Task: estimate the PBE result for the (11-20) facet of Cu1 In1 O2 in P3m1 (slab thickness = 7.0 Å).
Answer: surface energy γ 0.52 J/m^2

Task: estimate the r2SCAN result for the (100) facet of Al2 As1 Ga1 P2 in Imm2 (slab thickness = 11.7 Å).
Answer: ionisation energy 5.73 eV

Task: estimate the r2SCAN result for the (110) facet of half-Heusler NbFeSb (slab thickness = 12.6 Å) (remark: doubtful).
Answer: E_vac − EF 4.11 eV

Task: estimate the PBEsol result for a neutral Ga-site vacancy (site 1 of 3) in Al1 Ga1 N2 in Cm (36-atom cell, μi = μi(pure element)).
Answer: ΔEf 7.69 eV

Q: What does PBE give for a neutral Ta-site vacancy in Se2 Ta1 in P6_3/mmc (supercell size: 24 atoms, chemical potential limit: Se-rich) (remark: doubtful: it includes the strain energy of another functional's geometry)?
A: The ΔEf is 1.36 eV.

Q: What does PBE give for a neutral N-site vacancy (site 4 of 4) in In1 N2 Sc1 in P2/m (supercell size: 24 atoms)?
A: The calculated energy gap between occupied and unoccupied states is 0.000 eV.

Task: estimate the LDA result for YScAlN3 in P3m1 (remark: doubtful: it includes the strain energy of another functional's geometry).
Answer: heat of formation -1.90 eV atom⁻¹

Q: What does PET-MAD-S 1.6+D3(BJ) (machine-learned potential) give for Hg4 Se3 Te1 in P-43m?
A: The S-wave velocity of the polycrystalline material is 1.221 km s⁻¹ and the elastic Debye temperature θD is 131.2 K.

Q: What does PBE give for a neutral N-site vacancy (6-fold site) in B1 N3 Zn3 in P4/mmm (supercell size: 28 atoms)?
A: The mean outward displacement of first-shell atoms from the defect site is -0.009 Å and the maximum host-atom displacement Δr_max is 0.100 Å.

Q: What does PBEsol give for the (11-20) surface of Na3Cl2I in P-3m1 (8.5 Å film)?
A: The ionisation energy is 5.67 eV.

Q: What does PBE give for zinc-blende SnC?
A: The heat of formation is 0.74 eV atom⁻¹.

Task: estimate the SevenNet-l3i5 (machine-learned potential) result for Ge1 Pt2 Si1 in P2_1/m.
Answer: atomic volume 16.3 Å^3/atom

Measurements on WSi2 (I4/mmm) find a work function of 4.62 eV.
Task: estimate the PBEsol result for the (001) facet of C11b WSi2 (slab thickness = 3.9 Å).
Answer: E_vac − EF 4.52 eV

Task: estimate the r2SCAN+D3(BJ) result for a substitutional Se impurity at the As site (site 5 of 6) in As6 B5 Ga1 in Cm (1 of 18 replaced).
Answer: ΔE_sub 1.68 eV

Task: estimate the PBE result for a sheet of Ge4H.
Answer: E_vac − E_CBM 4.10 eV

Q: What does optB88-vdW give for an isolated sheet of 2H-NbS2 (4 layers thick)?
A: The E_vac − EF is 6.39 eV.

Task: estimate the PBEsol result for the (001) surface of FeB-type TiSi in Pnma (7.5 Å film).
Answer: density of states within about 0.2 eV of the Fermi energy 1.062 states/eV per atom

Task: estimate the r2SCAN result for Mo1 N2 Ti3 in Imm2.
Answer: heat of formation -1.19 eV atom⁻¹

Measurements on InSe (P-6m2) find an optical gap of 1.9 eV (film, 2 layers, 300 K, photoluminescence).
Task: estimate the HSE06@PBE result for a sheet of epsilon-InSe in P-6m2 (1 layer).
Answer: calculated band gap Eg 2.32 eV

Q: What does rSCAN give for Mo1 Nb1 Se8 Ta1 W1 in Pmm2?
A: The density of states within about 0.4 eV of the Fermi energy is 0.356 states/eV per atom.

Task: estimate the PBEsol result for the (001) surface of VF2 in P42/mnm (8.1 Å film).
Answer: largest local magnetic moment (spin contribution) 2.212 Bohr magnetons

Task: estimate the PBEsol result for As2 Ga1 In3 P1 Sb1 in Pm.
Answer: maximum phonon frequency at Γ (simulation cell) 327.9 cm-1 and mixing energy relative to In4PAs2Sb and Ga4PAs2Sb in the Pmm2 structure 9.081 meV atom⁻¹

Q: What does PBE give for Cd1 Li2 Pd1 in Fm-3m?
A: The atomic volume is 15.4 Å^3/atom.

Task: estimate the PBE result for an isolated sheet of Pt2 S4 Se2 Zr1.
Answer: ionisation energy 5.90 eV

Q: What does PBE give for Mo substituting for Cr in C15 NbCr2 in Fd-3m (1 in 16) (remark: doubtful)?
A: The density of states within about 0.4 eV of the Fermi energy is 1.045 states/eV per atom.

Task: estimate the HSE06 result for an isolated sheet of Ga2 S1 Se1.
Answer: calculated maximum gap around the Fermi energy 3.227 eV and calculated energy gap between occupied and unoccupied states 3.227 eV

Q: What does vdW-DF give for the (110) facet of Ge1 Si1 W1 in I4mm (slab thickness = 11.5 Å) (remark: doubtful)?
A: The density of states within about 0.2 eV of the Fermi energy is 0.569 states/eV per atom.

Task: estimate the LDA result for Mg3ZnO4 in R-3m.
Answer: unit-cell parameter a 2.958 Å and cell length c 28.88 Å

Task: estimate the r2SCAN+rVV10 result for a substitutional In impurity at the Sn site (site 1 of 2) in Ag3 Cu3 Sn2 in Pmm2 (25% In doping).
Answer: density of states within about 0.4 eV of the Fermi energy 0.263 states/eV per atom

Task: estimate the SevenNet-0 (machine-learned potential) result for C1 Ge1 Si4 in Imm2 (remark: doubtful: it relaxed to a cell whose proportions differ from the given one's by over 8%).
Answer: atomic volume 16.4 Å^3/atom

Task: estimate the PBEsol result for the (11-20) surface of BeCdHgSe3 in P3m1 (8.1 Å film).
Answer: ionisation energy 5.69 eV

Q: What does PBEsol give for NbWMoSi6 in Fmm2?
A: The unit-cell parameter a is 4.551 Å, the cell parameter along the b axis is 7.931 Å and the cell length c is 13.65 Å.